NbO6Tc (R3)
functional: r2SCAN+rVV10
magnetic moment per atom: 0.00 μB/atom

BK2O5V (Pm)
functional: HSE
calculated direct band gap: 3.17 eV

ordered In0.5Al0.5N (Pmc2_1)
functional: r²SCAN
ion-clamped dielectric constant (r²SCAN): 5.50

KMoO3 (Pm-3m)
functional: r²SCAN
average volume per atom: 12.0 Å³/atom

Li5O9Si2V (P1)
functional: r²SCAN
average volume per atom: 10.8 Å³/atom

neodymium oxide bromide (P4/nmm)
functional: r2SCAN+rVV10
average volume per atom: 20.4 Å³/atom
expt.: volume = 20.49 Å³/atom (diffraction)

AlPt4Zn3 (I4/mmm)
functional: phonons alone in r2SCAN, at 300 K
mean free path of conduction electrons at 300 K with the r2SCAN meta-GGA: 34.7 nm

CdIn2Te2 (Cmc2_1)
functional: HSE
calculated direct band gap: 0.48 eV